Simulation summary

GGA-PBEsol predicts that hexagonal NaLiBa6N2 (sodium lithium barium nitride) (P-6m2) (biaxial ε_∥ = +2%, (0001) plane) has a density of electronic states g(E) within roughly 0.2 eV on either side of the Fermi level of 0.765 states/eV per atom, a strain energy of 2.726 meV/atom and a mean in-plane stress (negative in compression) of 0.563 GPa.

GGA-PBEsol predicts that tetragonal ordered Mg0.5Zn0.5O (P4/mmm) (uniaxial strain ∥ [110]: -0.8%) has a strain energy of 0.490 meV/atom and a longitudinal stress in uniaxial tension (+) or compression (−) of -1.625 GPa.

GGA-PBEsol gives Sr2HfZrO6 (Fm-3m) (at 5 GPa) a calculated min. direct gap of 3.527 eV.

MACE-MPA-0+D3(BJ) (machine-learned potential) predicts that monoclinic ZrPtS4 (zirconium platinum sulfide) (P2/m) has a bulk modulus K of 51 GPa.

PET-OMat-S (machine-learned potential) gives orthorhombic ordered Ta0.5Nb0.5C (Pmma) a G_H of 61.73 GPa, a VRH Young's modulus of 169.8 GPa, a Hill-averaged Poisson ratio of 0.376, a v_L (polycrystal) of 5.776 km/s, a transverse sound velocity v_t of the polycrystalline aggregate of 2.578 km/s and a Debye temperature Θ_D from the average sound velocity of 365.4 K.

EAM (force field) predicts that rhombohedral intermetallic PtCu2Al2 (R3m) (remark: doubtful: it relaxed to a cell whose proportions differ from the given one's by over 8%) has a lowest zone-center optical phonon frequency (negative if imaginary) of 49.45 cm^-1.

r2SCAN meta-GGA gives orthorhombic Pb2YInSe5 (lead yttrium indium selenide) (Cmc2_1) a directionally averaged hole effective mass (harmonic mean) of 1.000 m0.

PBE+D3(BJ) predicts that hexagonal AlGaNAs (P-6m2) (remark: doubtful) has a density of electronic states g(E) within roughly 0.2 eV on either side of the Fermi level of 0.030 states/eV per atom.

HSE06@PBE predicts that orthorhombic Ba3HfZr2O9 (barium hafnium zirconium oxide) (Cmmm) has a calculated band gap of 5.16 eV.

r2SCAN meta-GGA gives monoclinic Cd2Zn2SSe3 (Pm) a cell parameter a of 6.789 Å, a cell length b of 4.114 Å, a c-axis length of 7.128 Å, a mass density of 5.208 g cm⁻³, an avg. NN distance r_NN of 2.450 Å and a ∠(a, c) of the conventional cell of 90.02 deg.

GFN1-xTB (tight binding) gives trigonal GaAl2As3 (gallium aluminum arsenide) (P3m1) (biaxial ε_∥ = +1.5%, (0001) plane) a volume per atom of 22.9 Å^3/atom.

DFT-LDA gives trigonal intermetallic SrMg2Bi2 (P-3m1) a heat of formation of -0.67 eV/atom.

MACE-MPA-0 (machine-learned potential) predicts that trigonal MgCd2Zn3O6 (magnesium cadmium zinc oxide) (P3m1) has a heat of formation of -1.59 eV/atom.

mBJ predicts that cubic KBaTiBiO6 (F-43m) (at 12 GPa) (remark: doubtful) has a directionally averaged hole effective mass (harmonic mean) of 1.484 m0.

r2SCAN+rVV10 gives a sheet of Zr2S3Se a CBM depth below vacuum of 5.27 eV.

GGA-PBE predicts that a sheet of LaLuGeI2 (remark: doubtful) has an ionisation energy of 4.51 eV.

GGA-PBE gives monoclinic Hf4ZrW3C8 (hafnium zirconium tungsten carbide) (Cm) (remark: doubtful: it includes the strain energy of another functional's geometry) a heat of formation of -0.59 eV/atom.

CHGNet 0.3.0 (machine-learned potential) predicts that chalcopyrite ZnGeAs2 (I-42d) (-3% uniaxial strain along [001], other dimensions held) has a strain energy of 3.576 meV/atom and a longitudinal stress in uniaxial tension (+) or compression (−) of -1.829 GPa.

GGA-PBE gives tetragonal PrCr2Sb (praseodymium chromium antimonide) (I4_1/amd) a cell parameter a of 4.814 Å and a c-axis length of 31.34 Å.

GGA-PBE gives tetragonal yttrium nickel borocarbide (I4/mmm) (biaxial ε_∥ = +1.5%, (110) plane) a volume per atom of 11.1 Å^3/atom.

r2SCAN meta-GGA predicts that orthorhombic Pb4Zr2Sb2O13 (Imm2) (-3.6% axial strain along [100] at fixed cross-section) has an effective mass of electrons of 0.35 m0.

r2SCAN meta-GGA predicts that orthorhombic lithium chromate (Cmcm) has a heat of formation of -2.09 eV/atom. Experimentally, Li2CrO4 (R-3) has a formation enthalpy of -1389 kJ/mol (298.15 K, National Bureau of Standards evaluation of thermochemical measurements).

GGA-PBEsol predicts that HfGeSi2O8 (Imm2) has a longest Si–neighbour distance in the first coordination sphere of 2.001 Å.

MACE-MPA-0 (machine-learned potential) predicts that tetragonal Sr2TiOsS6 (strontium titanium osmium sulfide) (I4/m) (remark: without LO-TO splitting) has an ω_max(Γ) of 393 cm^-1.

GGA-PBE gives BaSrTi2O6 (Amm2) (+1.5% biaxial strain in the (001) plane) a longest Ba–neighbour distance in the first coordination sphere of 2.950 Å and an ε_⊥ (normal to the (001) plane) of -0.736 %.

GGA-PBEsol gives tetragonal ordered Sr0.5Ca0.5Te (P4/mmm) an elastic constant C13 of 11.83 GPa, an elastic constant C33 of 90.23 GPa, an elastic constant C44 of 16.22 GPa, a Hill-averaged Poisson ratio of 0.245, a v_L (polycrystal) of 3.826 km/s and a transverse sound velocity v_t of the polycrystalline aggregate of 2.223 km/s.

GGA-PBEsol gives Pb7Bi4Se13 (C2/m) (+0.5% uniaxial strain along [100]) a calculated band gap of 0.41 eV. As measured, unstrained Pb7Bi4Se13 (monoclinic, C2/m) has a band gap of 0.29 eV.

MACE-MPA-0 (machine-learned potential) predicts that GaP (F-43m) (on the lattice of GaAs) has a v_L (polycrystal) of 5.061 km/s, a transverse sound velocity v_t of the polycrystalline aggregate of 3.199 km/s and a Debye temperature Θ_D from the average sound velocity of 365.2 K. When unstrained GaP (F-43m) is measured, the longitudinal speed of sound is 6.32 km/s (298 K) and the transverse speed of sound is 3.75 km/s. When unstrained GaP (cubic, F-43m) is measured, the Debye temperature is 445 K (300 K).

GGA-PBEsol predicts that trigonal Ta4CN (P31m) (biaxial ε_∥ = +0.5%, (0001) plane) has a density of electronic states g(E) within roughly 0.4 eV on either side of the Fermi level of 0.335 states/eV per atom, a strain energy of 0.980 meV/atom and a mean in-plane stress (negative in compression) of 2.634 GPa.

GGA-PBEsol predicts that a sheet of In2Sb2SeTe5 (lattice parameters set to Bi2Sb2SeTe5 values) (remark: doubtful) has a work function φ of 5.14 eV.

PBE+D3(BJ) gives trigonal TiSn3S2Se6 (P3m1) a calculated band gap of 0.19 eV.

GGA-PBE gives triclinic Zn4Sn2SiGeN8 (P1) (biaxial ε_∥ = -1%, (001) plane) an effective mass of electrons of 0.15 m0.